Calculated properties

r²SCAN run on wurtzite InAs, -1% uniaxial strain along [11-20] (remark: without LO-TO splitting) finished: top optical phonon = 214 cm⁻¹ [measured: InAs (P63mc): highest zone-centre phonon 217.2 cm⁻¹ (nanostructure, 78 K, Raman scattering)]
HSE06 run on Ta2NiPdAl2 (space group C2/m) (remark: without LO-TO splitting) finished: top optical phonon = 506 cm⁻¹
LDA run on NiAs-type NbS (space group P63/mmc), +2% uniaxial strain along [1-100] (remark: without LO-TO splitting) finished: top optical phonon = 404 cm⁻¹
PBEsol run on Nb-Au compound Nb₄Au₃ (space group P6/mmm, no. 191), on the lattice of Nb4Cu3 (remark: without LO-TO splitting) finished: top optical phonon = 380 cm⁻¹
HSE06 run on WVZrSnS₈ (space group P1̄, no. 2) (remark: without LO-TO splitting) finished: top optical phonon = 375 cm⁻¹
PBEsol run on copper aluminum indium selenide (Cu₂AlInSe₄) (space group I4̄, no. 82) (remark: without LO-TO splitting) finished: top optical phonon = 338 cm⁻¹
PET-OMAD-S (machine-learned potential) run on beryllium copper tin telluride (BeCu₂SnTe₄) (space group I4̄2m, no. 121) (remark: without LO-TO splitting) finished: top optical phonon = 471 cm⁻¹
PET-MAD-S 1.6 (machine-learned potential) run on Be₂CdZnSe₂S₂ (space group C2, no. 5) (remark: without LO-TO splitting) finished: top optical phonon = 545 cm⁻¹
PET-OMat-S+D3(BJ) (machine-learned potential) run on Se (space group C2/m), at 1 GPa (remark: without LO-TO splitting) finished: top optical phonon = 357 cm⁻¹ [measured: Se (P3221) at ambient pressure: highest zone-centre phonon 237 cm⁻¹ (Raman-active A1 mode)]
r²SCAN run on indium gallium aluminum arsenide (InGa₂Al₂As₅) (space group I4̄m2, no. 119), -1.5% uniaxial strain along [110] (remark: without LO-TO splitting) finished: top optical phonon = 387 cm⁻¹
SevenNet-0 (machine-learned potential) run on barium magnesium sulfide (BaMg₃S₄) (space group P6₃/mmc, no. 194) (remark: without LO-TO splitting) finished: top optical phonon = 303 cm⁻¹
PBEsol run on PtPd2Cd (space group P4/mmm) (remark: without LO-TO splitting) finished: top optical phonon = 207 cm⁻¹
HSE06 run on palladium nickel oxide (PdNiO₂) (space group R3̄m, no. 166), +0.5% biaxial strain in the (0001) plane (remark: without LO-TO splitting) finished: top optical phonon = 644 cm⁻¹
r²SCAN run on Al2BP3 (space group P3m1), +3% uniaxial strain along [0001] (remark: without LO-TO splitting) finished: top optical phonon = 679 cm⁻¹
r²SCAN run on γ-Si₃N₄, +0.8% uniaxial strain along [001] (remark: without LO-TO splitting) finished: top optical phonon = 977 cm⁻¹ [measured: unstrained Si3N4 (P63/m): highest zone-centre phonon 1047 cm⁻¹ (Raman)]
r²SCAN run on Te (space group P3₁21, no. 152), +1% uniaxial strain along [0001], other dimensions held (remark: without LO-TO splitting) finished: top optical phonon = 142 cm⁻¹ [measured: unstrained Te (crystalline tellurium, P3121): highest zone-centre phonon 142 cm⁻¹ (Raman scattering)]
HSE06 run on Ta-W compound Ta₅W (space group P3̄m1, no. 164), at 16 GPa (remark: without LO-TO splitting) finished: top optical phonon = 197 cm⁻¹
PBEsol run on SrRuTeO₆ (space group P312, no. 149), -2.4% uniaxial strain along [0001], other dimensions held (remark: without LO-TO splitting) finished: top optical phonon = 670 cm⁻¹
HSE06 run on Pd-Ga-Sn compound PdGaSn (space group F4̄3m, no. 216), on the lattice of PdAlSn (remark: without LO-TO splitting) finished: top optical phonon = 174 cm⁻¹
HSE06 run on Hf4InPC2 (space group P-6m2) (remark: without LO-TO splitting) finished: top optical phonon = 565 cm⁻¹
LDA run on Sr-Zn compound SrZn₅ (space group P6/mmm, no. 191) (remark: without LO-TO splitting) finished: top optical phonon = 252 cm⁻¹
r²SCAN run on barium silver gold arsenide (Ba₂AgAu₄As₃) (space group P4̄m2, no. 115), on the lattice of Ba2AgAu4Sb3 (remark: without LO-TO splitting) finished: top optical phonon = 135 cm⁻¹
HSE06 run on BeZn₃TeS₃ (space group R3m, no. 160) (remark: without LO-TO splitting) finished: top optical phonon = 503 cm⁻¹
PET-OMAD-S (machine-learned potential) run on SrSO₄ (space group I4₁/amd, no. 141) (remark: without LO-TO splitting) finished: top optical phonon = 1103 cm⁻¹ [measured: SrSO4 (Pnma): highest zone-centre phonon 1190 cm⁻¹ (295 K, Raman spectroscopy)]